Calculated properties

* Pt3Pd2Cu in P-3m1: HISS density of states within about 0.2 eV of the Fermi level 0.822 states/eV per atom
* RbCdYF6 in P312: r2SCAN lowest optical phonon at the zone centre (negative if imaginary) 62.91 cm⁻¹, mean electronic relative permittivity 1.971, long-wavelength refractive index (mean over directions) 1.404, birefringence (extraordinary less ordinary index) -0.059
* rutile SnO2, [001] axis strained by -3%, remaining dimensions unchanged: LDA calculated smallest direct gap 1.298 eV [expt.: unstrained SnO2 (rutile, P42/mnm): band gap 3.7 eV (0 K)]
* GaN in Cmc21: PBEsol elastic constant C44 92.24 GPa, highest zone-centre vibration of the computed cell 677.9 cm⁻¹, Poisson's ratio (Hill average) 0.259, longitudinal speed of sound in a polycrystal 7.372 km/s, transverse speed of sound in a polycrystal 4.204 km/s, elastic Debye temperature 618.8 K [expt.: GaN (P63mc): Poisson's ratio 0.183 (298 K), longitudinal speed of sound 7.799 km/s (single crystal, average of measured single-crystal elastic constants), transverse speed of sound 4.444 km/s (single crystal, average of measured single-crystal elastic constants), Debye temperature 600 K (298 K)]
* HfInSe in P4/nmm: HSE06 formation energy -0.7 eV/atom
* Sc2SnS4 in C2/m: PBEsol bulk modulus 57 GPa
* Sc2PdAg in P4/mmm: PET-OMAD-S (machine-learned potential) bulk modulus 97 GPa
* NbRhIr2 in P4/mmm, at the lattice parameters of NbRhCo2: r2SCAN lowest optical phonon at the zone centre (negative if imaginary) 189.3 cm⁻¹, resistivity from phonons at 300 K (in the basal plane) 3.935 μΩ cm, resistivity from phonons at 300 K (along c) 4.258 μΩ cm, electron-phonon coupling constant λ 0.174, electrons' mean free path at 300 K 28.96 nm
* wurtzite BAs, external pressure of 4 GPa: r2SCAN lattice constant a 3.337 Å, lattice constant c 5.530 Å, density 5.338 g/cm³, mean distance to the nearest neighbour 2.049 Å, shortest distance from B to its first shell of neighbours 2.049 Å, longest distance from B to its first shell of neighbours 2.068 Å [expt.: BAs (zincblende, F-43m) at ambient pressure: density 5.22 g/cm³ (300 K)]
* SnPbAuI7 in P1: r2SCAN highest zone-centre vibration of the computed cell 185.9 cm⁻¹, energy of mixing from Pb2AuI7 and Sn2AuI7 in the P-1 structure -0.434 meV/atom
* W3Mo in Pm-3n: revTPSS volume 16 Å³/atom
* Cd5HgSSe5 in R3: HSE06 lowest optical phonon at the zone centre (negative if imaginary) 33.24 cm⁻¹
* CaAu2Al in R-3m: PBEsol resistivity times mean free path, ρλ (mean over directions) 10.26 10⁻¹⁶ Ω m², resistivity times mean free path, ρλ (in the basal plane) 8.662 10⁻¹⁶ Ω m², resistivity times mean free path, ρλ (along c) 16.25 10⁻¹⁶ Ω m², Poisson's ratio (Hill average) 0.299, longitudinal speed of sound in a polycrystal 3.304 km/s, transverse speed of sound in a polycrystal 1.770 km/s
* BiSeO in I4/mmm: PBEsol (remark: without LO-TO splitting) highest zone-center phonon 390 cm-1
* Mg2SeTe in P4/mmm: GLLB-SC (remark: doubtful) hole mass (harmonic mean over directions) 0.387 m_e
* Na3IF2 in P-3m1: r2SCAN (remark: doubtful) hole mass (harmonic mean over directions) 0.555 m_e
* HfZrNbN3 in P63mc: PBEsol density of states within about 0.4 eV of the Fermi level 0.245 states/eV per atom, shear modulus (Hill average) 168.6 GPa, Young's modulus (Hill average) 424.0 GPa, elastic constant C11 539.7 GPa, elastic constant C12 159.3 GPa, elastic constant C13 165.1 GPa
* Ga2Te5 in Cmc21: rVV10 formation energy -0.2 eV/atom
* TaTiZnGa in I-4m2: r2SCAN resistivity at 300 K 22 μΩ cm
* Sr2MnZnO2Se2 in Cm, at the lattice parameters of Sr2MnZnO2S2: r2SCAN magnetic moment 0.0 μB/atom
* TaPbSe2 in P-6m2: r2SCAN volume 25 Å³/atom [expt.: volume 23.96 Å³/atom (diffraction)]
* GaAl4As4Sb in I-4m2: PBEsol (remark: doubtful) static dielectric constant 13
* Cs2MgCdAsP in I212121: PBEsol+D3 (remark: doubtful: it includes the strain energy of another functional's geometry) formation energy -0.6 eV/atom
* Mn5Fe in P-62m: HISS calculated band gap 0.0 eV